Simulation summary

At the HSE06@PBE level, Sn5Ge3O8 (space group Imm2) (+0.75% biaxial strain in the (001) plane) shows a computed E_gap of 0.92 eV.
At the Stillinger-Weber (force field) level, Cd5Hg3Te8 (space group Pm) (Pm order with 33% unlike pairs) shows a volume per atom of 33.9 Å3/atom.
At the PBEsol level, ZrSn3S8 (space group R-3m) shows a computed E_gap of 0.55 eV.
According to PET-OMAD-S (machine-learned potential), rhombohedral ordered Ga0.5Al0.5P0.5As0.5 (space group No. 160) (ε_biax = +0.5% in the (11-20) plane) has a volume per atom of 21.7 Å3/atom.
When unstrained SrCu2O2 (tetragonal, I41/amd) is measured, the band gap is 3.3 eV (direct). According to PBE, SrCu2O2 (space group I41/amd) (+1.6% biaxial strain in the (001) plane, other dimensions held) has a computed E_gap of 1.73 eV.
At the SevenNet-l3i5+D3(BJ) (machine-learned potential) level, rhombohedral Cd3Mg4S4Se3 (space group No. 160) shows a C44 of 11.68 GPa.
According to SevenNet-0+D3(BJ) (machine-learned potential), ScPb2NbO6 (space group Pmm2) has a volume per atom of 14.1 Å3/atom.
At the PBE level, CuCrTiS4 (space group Ima2) shows a magnetic moment per atom of 0.42 Bohr magnetons per atom.
At the PBE level, monoclinic GaYN2 (space group No. 8) shows an average electron effective mass of 0.29 mₑ.
At the PBEsol level, RhCo (space group P-6m2) (+2% biaxial strain in the (0001) plane) shows a magnetic moment per atom of 1.22 Bohr magnetons per atom.
According to PBEsol, trigonal Li2MnN2 (space group No. 164) has a volume per atom of 8.2 Å3/atom.
According to PBEsol, CsCl-type ScRu (+3% strain along the [110] axis, no transverse cell relaxation) has an average nearest-neighbor distance ⟨d_NN⟩ of 2.744 angstrom, a shortest bond length from Ru to its first coordination sphere of 2.744 angstrom and a first-shell Ru bond distance (max.) of 2.800 angstrom.
At the GLLB-SC level, tetragonal BaPbTi2O6 (space group No. 107) (ε_biax = +1.6% in the (001) plane) (remark: doubtful) shows an average electron effective mass of 0.90 mₑ.
At the PBE level, diopside (CaMgSi2O6) (space group C2/c) (-0.75% uniaxial strain along [010]) shows a first-shell Ca bond distance (max.) of 2.811 angstrom and a mean strain normal to the load axis of 0.171 %.
At the HSE03 level, P2Se5 (space group Fdd2) shows a computed E_gap of 1.04 eV.
According to optB88-vdW, monoclinic ordered W0.5Mo0.5O3 (space group No. 4) (remark: doubtful: it includes the strain energy of another functional's geometry) has a ΔE_f of -2.27 eV per atom.
According to r2SCAN, a sheet of VOBr (-0.75% biaxial strain in its plane) has an ionization potential of 5.51 eV.
According to MACE-MPA-0 (machine-learned potential), orthorhombic BiSbSeTe2 (space group No. 44) has a volume per atom of 31.7 Å3/atom.
At the r2SCAN level, orthorhombic GaSBr (space group No. 59) (-2.4% [010] uniaxial strain) shows a computed minimum vertical band gap of 1.645 eV.
According to SevenNet-0 (machine-learned potential), tetragonal TiAgAl2 (space group No. 123) (at p = 4.5 GPa) has a frequency of the lowest Γ-point optical mode (negative values denote imaginary frequencies) of 110.7 cm⁻¹.
According to PBE+D3(BJ), trigonal TiSSe (space group No. 156) (at the lattice parameters of SnSSe) has an average nearest-neighbor distance ⟨d_NN⟩ of 2.531 angstrom and a mean Ti-site bond distance (CN = 6) of 2.560 angstrom.
According to SevenNet-0 (machine-learned potential), YPt2SnP (space group P4/nmm) has a volume per atom of 20.1 Å3/atom.
At the MACE-MPA-0 (machine-learned potential) level, hexagonal MoN (space group No. 194) (at the lattice parameters of NbN) shows a frequency of the lowest Γ-point optical mode (negative values denote imaginary frequencies) of -43.92 cm⁻¹.
At the PET-OMat-S (machine-learned potential) level, rhombohedral CoAu (space group No. 166) shows a volume per atom of 14.8 Å3/atom.
At the rigid-ion Morse (force field) level, rhombohedral ordered Sn0.75Si0.25O2 (space group No. 148) (ε_biax = +2.4% in the (0001) plane) shows an E_strain of 19.56 meV/atom and an average in-plane stress (σ_xx + σ_yy)/2 (tensile > 0) of 12.08 GPa.
When SrRuO3 (Pnma) is measured, the volume is 12.08 Å³/atom (diffraction). According to PBE, tetragonal SrRuO3 (space group No. 140) has a volume per atom of 12.4 Å3/atom.
According to LDA, Ga2YBN4 (space group Cm) has an average electron effective mass of 0.23 mₑ.
According to PBE, BSb (space group P63mc) has a bulk modulus B of 99 GPa.
In the lab, unstrained SiS2 (bulk chain structure of edge-sharing tetrahedra, Ibam) shows a highest zone-centre phonon of 630 cm⁻¹ (Raman). According to LDA, HP3-SiS2 (ε_biax = +1.5% in the (001) plane) (remark: without LO-TO splitting) has an ω_max(Γ) of 546 cm⁻¹.
At the HSE06@PBE level, trigonal ordered W0.5Mo0.5STe (space group No. 156) (-1.6% [1-100] uniaxial strain) shows a computed E_gap of 0.66 eV.
At the PBEsol level, trigonal Al3As2Sb (space group No. 156) (remark: doubtful) shows a volume per atom of 25.0 Å3/atom.
At the r2SCAN level, In3AlN4 (space group Pm) (+0.75% biaxial strain in the (100) plane) shows a hole effective mass (harmonic mean over directions) of 0.275 mₑ, an E_strain of 1.358 meV/atom and an average in-plane stress (σ_xx + σ_yy)/2 (tensile > 0) of 2.202 GPa.